Computed values

Ba5Ca (space group #38), (010) surface, film thickness 8.5 Å
functional: DFT-LDA
remark: doubtful: the cells may differ in a second way, such as a distortion that only some of them made, so their differences needn't come from the stated change
surface energy σ: 0.7 J/m^2

Pb2STe (space group #160), (11-20) surface, film thickness 8.5 Å
functional: MS0
remark: doubtful: it includes the strain energy of another functional's geometry
surface energy σ: 0.3 J/m^2

LaAlGe2 (space group #63), (001) surface, film thickness 11.8 Å
functional: DFT (PBEsol)
work function Φ: 3.7 eV

CoPS (space group #31), (010) surface, film thickness 17.5 Å
functional: DFT (PBEsol)
calculated energy band gap: 0.0 eV
measured: bulk CoPS (pyrite-type derivative, tetragonal): band gap = 0.4 eV (298 K)

KAuCl4 (space group P21/c)
functional: PET-OMat-S (machine-learned potential)
formation energy from the elements: -1.1 eV/atom
measured: formation enthalpy = -609 kJ/mol (isoperibol solution calorimetry)

Zr3NbN3 (space group #63), (001) surface, film thickness 6.9 Å
functional: DFT (PBEsol)
surface energy σ: 1.8 J/m^2

MgSc4PdCu2 (space group R-3m)
functional: PET-OMAD-S (machine-learned potential)
min. optical phonon freq. at Γ (imag. as negative): 52.68 cm⁻¹

Sc8BiSbSe6 (space group #65)
functional: HSE12
DOS near E_F (about ±0.4 eV): 0.398 states/eV per atom

AgCrTiS4 (space group P2/m)
functional: HSE06 hybrid DFT
calculated largest E_g near the Fermi energy: 0.887 eV
calculated occupied-unoccupied gap: 0.887 eV
largest atomic spin magnetic moment: 2.921 Bohr magnetons

Pt2In3 (space group #164), Fe_In center (6-fold site), 11.1% Fe substitution
functional: PBEsol+DMFT
max. long-lived d moment (PM state): 2.898 Bohr magnetons
largest unscreened (instantaneous) d-shell local moment: 3.000 Bohr magnetons

Pb7S3Se4 (space group C2/m)
functional: OFR2
calculated minimum direct band gap: 0.524 eV

Cu3Si2 (space group #166), (10-11) surface, film thickness 9.3 Å
functional: r²SCAN+D4
work function Φ: 4.6 eV

MgZnPbSnTe4 (space group P2/m)
functional: BEEF-vdW
formation energy from the elements: -0.4 eV/atom

Mo2GeSi3 (space group #99), (110) surface, film thickness 6.8 Å
functional: mBEEF
work function Φ: 4.4 eV

Au5Ag2Zn5 (space group C2/m), neutral Zn-on-Au antisite (next to 2 Ag, 3 Au and 7 Zn), 36-atom cell
functional: r2SCAN meta-GGA
average outward displacement of the defect's nearest neighbors: -0.037 angstrom
maximum host-atom displacement: 0.317 angstrom

C1b NiMnSb, (110) surface, film thickness 4.1 Å
functional: DFT (PBEsol)
work function Φ: 4.4 eV